Calculated properties

| Compound | Symmetry | System | measured | Theory | Result |
|---|---|---|---|---|---|
| trigonal Sn$_2$TiSe$_6$ | P$\bar{3}$m1, no. 164 | P dopant on a Se site (P$_\text{Se}$) (site 3 of 3), substituted fraction x = 1/24 | - | r2SCAN+D3(BJ) | lattice parameter along the a axis 3.730 Å; unit-cell edge length c 18.56 Å; ⟨d⟩ from the doped site to its 3 NNs 2.602 Å; volume change per atom -0.572 % |
| In2Ga2Se3Te | P1 | Br substituting for Se (site 1 of 3), under +1% of biaxial strain in the (100) plane (on the ordered crystal's own axes), 1 in 12 | - | PBE+D3(BJ) | lattice parameter along the a axis 4.029 Å; unit-cell edge length b 6.995 Å; unit-cell edge length c 8.467 Å; ⟨d⟩ from the doped site to its 3 NNs 2.787 Å; volume change per atom 0.442 % |
| monoclinic BiSb$_3$Se$_6$ | Cm, no. 8 | - | - | PBE+D3(BJ) | lattice parameter along the a axis 7.022 Å; unit-cell edge length b 4.054 Å; unit-cell edge length c 18.91 Å |
| monoclinic Ta$_2$LiKO$_6$ | C2, no. 5 | - | - | PBEsol | lattice parameter along the a axis 5.269 Å; unit-cell edge length b 9.539 Å; unit-cell edge length c 5.482 Å |
| ferroelectric sodium nitrite | - | - | a = 3.518, b = 5.382, c = 5.535 Å (120 K, on the paper's own axes) | PBEsol | lattice parameter along the a axis 3.547 Å; unit-cell edge length b 5.417 Å; unit-cell edge length c 5.519 Å |
| AlCaSi | - | (11$\bar{2}$0) slab, ~10 Å thick, indexed on the ordered crystal's axes | - | PBEsol | lattice parameter along the a axis 4.293 Å; unit-cell edge length b 7.257 Å; average distance from each atom to its closest neighbor 2.678 Å; vertical distance between the top and bottom atoms 8.778 Å |
| karrooite (magnesium dititanate) | - | - | a = 3.745, b = 9.749, c = 9.991 Å (powder XRD, on the paper's own axes), density 3.66 g/cm³ | PBE | lattice parameter along the a axis 3.755 Å; unit-cell edge length b 9.814 Å; unit-cell edge length c 10.12 Å; ρ 3.565 g/cm^3; average distance from each atom to its closest neighbor 1.900 Å; minimum atomic pair distance r$_{min}$ 1.814 Å |
| orthorhombic SnHgTi$_2$ | Pmmm, no. 47 | - | - | PBEsol | lattice parameter along the a axis 2.990 Å; unit-cell edge length b 4.128 Å; unit-cell edge length c 5.899 Å; ρ 9.467 g/cm^3; average distance from each atom to its closest neighbor 2.934 Å; minimum atomic pair distance r$_{min}$ 2.925 Å |
| orthorhombic Ni$_2$LaGe$_2$ | Fmmm, no. 69 | - | - | PBEsol | lattice parameter along the a axis 5.860 Å; unit-cell edge length b 5.890 Å; unit-cell edge length c 9.782 Å; ρ 7.899 g/cm^3; average distance from each atom to its closest neighbor 2.533 Å; average bond length from Ge to its 5 closest atoms 2.418 Å |
| trigonal Mg$_3$P$_2$ (magnesium phosphide) | P$\bar{3}$m1, no. 164 | - | - | PBEsol | lattice parameter along the a axis 4.137 Å; unit-cell edge length c 6.481 Å |
| Ge3Si3N8 | R-3m | Al substituting for Ge, 1 in 6 | - | PBE | lattice parameter along the a axis 5.676 Å; unit-cell edge length c 13.99 Å; ⟨d⟩ from the doped site to its 6 NNs 1.990 Å; volume change per atom -0.464 % |
| monoclinic Al$_3$B$_5$N$_8$ | Cm, no. 8 | - | - | PBEsol | lattice parameter along the a axis 9.681 Å; unit-cell edge length b 5.505 Å; unit-cell edge length c 4.831 Å |